Computed values

Q: What does HSE06 give for HfTe5 [Cmcm]?
A: The calculated band gap with spin-orbit coupling is 0.00 eV.
In experiments on it, the band gap is 0.01 eV (single crystal, 15 K, ARPES).

Q: What does r2SCAN give for Ca2Pt4Zn3Ga [P-4m2]?
A: The calculated band gap with spin-orbit coupling is 0.00 eV.